Simulation summary

1. Li7TaAs4 [C2/c, #15]: DFT (LDA) mean electron mass 0.73 electron masses
2. Cs2O6BrCl [Cm, #8]: DFT-PBE mean electron mass 1.05 electron masses
3. SrTiO3 [Pm-3m, #221], at the lattice parameters of SrSnO3: DFT-PBE mean electron mass 0.65 electron masses [experiment: SrTiO3 (Pm-3m): electron mass = 1.5 mₑ (a cyclotron mass, at a low temperature, by quantum oscillations, on electron-doped single crystals)]
4. Ba3SrTa2O9 [P63/mmc, #194], biaxial ε∥ = -1.6%, (10-10) plane: DFT-PBEsol mean electron mass 1.17 electron masses